InGaS2 (space group R3m), -3% biaxial strain in the (0001) plane
functional: HSE06+D3(BJ)
theoretical band gap: 2.54 eV

orthorhombic W3Ta2Hf (space group Cmm2), in the unit cell of TiTa2W3
functional: DFT (r2SCAN)
mean nearest-neighbour distance: 2.726 angstrom
average Hf-site bond length (14 nearest neighbors): 3.030 angstrom

hexagonal CdS, +3% [0001] uniaxial strain
functional: DFT (r2SCAN)
volume per atom: 25.7 Å³ per atom
expt.: unstrained CdS (P63mc): volume 25.12 Å³/atom (diffraction)

SiBr4 (space group I-42m), at 4 GPa
functional: HSE06+D3
remark: without LO-TO splitting
top zone-centre optical mode: 495 1/cm

trigonal Mo2TiSe6 (space group P3m1)
functional: DFT (r2SCAN)
theoretical band gap: 0.00 eV

tetragonal Ni6HfSb (space group P4/mmm)
functional: optB88-vdW
volume per atom: 13.1 Å³ per atom

orthorhombic Al4NP2As (space group Pmm2), +0.5% [001] uniaxial strain
functional: DFT (LDA)
theoretical E_g^dir: 0.752 eV

orthorhombic MoYN3 (space group Ama2)
functional: hybrid DFT (HSE06)
theoretical band gap: 2.02 eV

cubic Sn2Mo6O (space group Fm-3m)
functional: hybrid DFT (HSE06)
density of states N(E) averaged over approximately E_F ± 0.2 eV: 0.729 states/eV per atom

orthorhombic Mg5SeS2Te2 (space group Imm2)
functional: DFT (r2SCAN)
density: 3.151 g/cm3
mean nearest-neighbour distance: 2.540 angstrom
cell parameter a: 4.271 angstrom
lattice constant b: 21.55 angstrom
c-axis lattice parameter: 5.955 angstrom
average distance from Se to its 4 nearest neighbors: 2.588 angstrom

InAl3P2As2 (space group Cmm2)
functional: GW (G₀W₀@HSE06)
theoretical band gap: 2.09 eV

hexagonal ZrTaCGe (space group P-6m2)
functional: DFT (r2SCAN)
resistivity ρ at 300 K: 49.6 μΩ cm

hexagonal ZnHf4C2S (space group P-6m2)
functional: MACE-MPA-0 (machine-learned potential)
G_VRH: 86.02 GPa
Hill-averaged Young's modulus: 211.4 GPa
elastic stiffness coefficient c11: 278.5 GPa
elastic stiffness coefficient c12: 90.05 GPa
elastic stiffness coefficient c13: 69.73 GPa
elastic stiffness coefficient c33: 183.5 GPa

Ti2GaP (space group R-3m)
functional: r2SCAN+SOC
formation energy: -0.81 eV atom⁻¹

cubic Al4Ni3Sc (space group Im-3m)
functional: DFT (r2SCAN)
remark: doubtful: it includes the strain energy of another functional's geometry
ΔH_mix relative to ScAl (Pm-3m) and NiAl (Pm-3m): 341.8 meV atom⁻¹

orthorhombic Ag3Pt3Mo2 (space group Amm2)
functional: r2SCAN+SOC
volume per atom: 16.0 Å³ per atom

hexagonal Ti (space group P6/mmm), +1.5% [0001] uniaxial strain
functional: HSEsol
lowest optical phonon frequency at Γ (imaginary shown as negative): 145.3 1/cm

rhombohedral Ga2In5P5As2 (space group R3m), (0001) in-plane biaxial strain of +0.75%
functional: DFT-PBEsol
lowest optical phonon frequency at Γ (imaginary shown as negative): 29.62 1/cm

orthorhombic SnLi2K2Te4 (space group Fmm2), (001) in-plane biaxial strain of +2.4%
functional: r2SCAN+D3(BJ)-ATM
direction-averaged optical dielectric constant: 5.556
direction-averaged n(0): 2.357

tetragonal SnC (space group P42/mnm)
functional: hybrid DFT (HSE06)
theoretical band gap: 1.91 eV

alpha-SnS, (001) in-plane biaxial strain of -2.25%
functional: CAM-B3LYP
theoretical E_g^dir: 4.236 eV
expt.: unstrained SnS (Pnma): smallest direct gap 1.23 eV (20 K, photoreflectance)

orthorhombic Al3GaN3P (space group Amm2), under 15 GPa pressure
functional: LAK
volume per atom: 11.9 Å³ per atom

orthorhombic PdAu (space group Pmmn)
functional: DFT-PBEsol
volume per atom: 15.7 Å³ per atom

Ca2AgAs (space group Fm-3m)
functional: DFT (r2SCAN)
density: 4.548 g/cm3
mean nearest-neighbour distance: 3.147 angstrom
cell parameter a: 7.269 angstrom
average Ca-site bond length (8 nearest neighbors): 3.147 angstrom

trigonal Al2NP (space group P3m1)
functional: r2SCANh
theoretical E_g^dir: 0.490 eV

rhombohedral IrCsS2 (space group R-3m)
functional: DFT (r2SCAN)
total (electronic + ionic) dielectric constant: 10.9

cubic SnAgSb (space group F-43m), +0.75% [001] uniaxial strain
functional: DFT (r2SCAN)
volume per atom: 26.4 Å³ per atom

cubic VCsAs2 (space group Fd-3m)
functional: r2SCAN+D3(BJ)-ATM+SOC
volume per atom: 35.7 Å³ per atom

monoclinic Li2SrGeS2Se2 (space group C2)
functional: DFT-PBEsol
direction-averaged optical dielectric constant: 5.689
direction-averaged n(0): 2.385

WFe2ScN (space group P4/mmm)
functional: DFT-PBEsol
net magnetic moment μ: 0.00 μB/atom

monoclinic CdBr3 (space group C2)
functional: DFT-PBEsol
average Cd-site bond length (4 nearest neighbors): 2.603 angstrom

tetragonal Al8CoSc2 (space group P4/mmm)
functional: MACE-MPA-0 (machine-learned potential)
lowest optical phonon frequency at Γ (imaginary shown as negative): 131.1 1/cm